{"compound": "In3Mn2Y3", "space_group": "P-62m, No. 189", "method": "SevenNet-l3i5 (machine-learned potential)", "remark": "doubtful: it relaxed to a cell whose proportions differ from the given one's by over 8%", "wavenumber of the lowest-lying optical phonon at the Brillouin zone centre (negative if imaginary) [cm^-1]": 77.01}
{"compound": "rutile SnO2", "space_group": "P42/mnm", "system": "+3% biaxial strain in the (100) plane", "method": "vdW-DF3-opt1", "theoretical E_g [eV]": 0.7, "measured": "unstrained SnO2 (tetragonal, P42/mnm): band gap 3.6 eV"}
{"compound": "CaLiBN2", "space_group": "I-4m2, No. 119", "method": "DFT (LDA)", "incompressibility [GPa]": 70}
{"compound": "Hg2GeTe4", "space_group": "I-42m, No. 121", "method": "PET-OMAD-S (machine-learned potential)", "Voigt–Reuss–Hill shear modulus [GPa]": 9.62, "E_Hill [GPa]": 25.12, "elastic stiffness c11 [GPa]": 32.22, "elastic stiffness c12 [GPa]": 10.35, "elastic stiffness c13 [GPa]": 20.22, "elastic stiffness c33 [GPa]": 31.21}
{"compound": "C4H9Cl2F3O3PSSb", "space_group": "P21/c", "method": "HSE06+D3(BJ)", "remark": "doubtful: the cell isn't fully relaxed", "V/N [Å³ per atom]": 13, "measured": "volume 13.84 Å³/atom (193 K, diffraction)"}
{"compound": "LiNaGeTeO6", "space_group": "R3, No. 146", "system": "+2% (0001) biaxial strain, out-of-plane dimension fixed", "method": "DFT-HSE06", "average nearest-neighbor distance ⟨d_NN⟩ [Å]": 1.958, "shortest Li nearest-neighbour distance [Å]": 1.962, "longest center-to-vertex distance in the Li coordination polyhedron [Å]": 1.962}
{"compound": "Pt3Se4", "space_group": "C2/m, No. 12", "method": "DFT-PBEsol", "Debye temperature from elastic constants [K]": 176.6}
{"compound": "Ni3Pt2Co3Fe8", "space_group": "Amm2, No. 38", "system": "-1.6% equibiaxial strain in (100)", "method": "DFT-PBEsol", "unit-cell parameter a [Å]": 2.629, "length of lattice vector b [Å]": 5.047, "unit-cell parameter c [Å]": 27.35, "density [g/cm^3]": 10.89, "average nearest-neighbor distance ⟨d_NN⟩ [Å]": 2.459, "shortest Co nearest-neighbour distance [Å]": 2.414}
{"compound": "Y2AsSb", "space_group": "P-6m2, No. 187", "method": "SOGGA", "mean density of states in a window of roughly ±0.4 eV centred on E_F [states/eV per atom]": 0.212}
{"compound": "ZrRuMnAl", "space_group": "F-43m", "system": "-1.6% uniaxial strain along [001]", "method": "DFT-r2SCAN", "theoretical E_g [eV]": 0.0}
{"compound": "TlY2RbSe4", "space_group": "P-6m2, No. 187", "system": "+2% equibiaxial strain in (11-20)", "method": "LAK", "remark": "doubtful", "electron effective mass [mₑ]": 0.86}
{"compound": "NiUSr2O6", "space_group": "Fm-3m, No. 225", "method": "LDA+U", "remark": "doubtful", "harmonic mean of the directional hole effective masses [mₑ]": 1.293}